Computed values

Q: What does PBEsol give for HfV3Pb2C2 [No. 156]?
A: The atomic volume is 15 Å3/atom.

Task: estimate the r2SCAN+D3(BJ) result for C18H10I2N2O4 [No. 14] (remark: doubtful: it relaxed to a cell whose proportions differ from the given one's by over 8%).
Answer: atomic volume 11 Å3/atom
Measurements on it find a volume of 12.44 Å³/atom (293 K, diffraction).